Simulation summary

| formula | space group | system | expt. | method | remark | result |
|---|---|---|---|---|---|---|
| Mo3TlTe3 | P63/m | +1.5% uniaxial strain along [11-20], other dimensions held | - | DFT (PBEsol) | - | computed band-gap energy 0.0 eV |
| alpha-germanium telluride | R3m, #160 | ε_biax = +1.5% in the (0001) plane | - | rSCAN | - | electron effective mass m* 0.22 m₀ |
| zirconium molybdenum ruthenium silicide (Zr2MoRu3Si3) | Amm2, #38 | - | - | DFT (r2SCAN) | - | lattice parameter along the a axis 3.721 Å; b-axis lattice constant 10.98 Å; c-axis lattice parameter 6.697 Å; crystallographic density D_x 8.082 g cm⁻³; mean nearest-neighbour (NN) spacing 2.528 Å |
| titanium yttrium scandium oxide (TiYSc2O6) | R32, #155 | - | - | DFT (PBE) | - | volume 12 Å3/atom |
| VHf4CN4 | R3m, #160 | - | - | DFT (PBE) | - | volume 11 Å3/atom |
| rubidium bromide (RbBr) | Fm-3m, #225 | in the RbCl lattice | RbBr (Fm-3m): highest zone-centre phonon = 88 cm⁻¹ (film, far-infrared transmission) | DFT (PBEsol) | without LO-TO splitting | ω_max(Γ) 117 1/cm |
| BaSi | Cmcm | at 0.5 GPa | - | DFT (PBEsol) | - | lowest Γ-point phonon frequency excluding acoustic modes (imaginary reported as negative) 75.62 1/cm |
| tantalum vanadium nitride (TaVN2) | P-6m2, #187 | pressurized to 6 GPa | - | DFT (r2SCAN) | - | lattice parameter along the a axis 2.840 Å; c-axis lattice parameter 5.499 Å; crystallographic density D_x 11.24 g cm⁻³; mean nearest-neighbour (NN) spacing 2.115 Å; minimum first-shell distance around N 2.090 Å; longest center-to-vertex distance in the N coordination polyhedron 2.191 Å |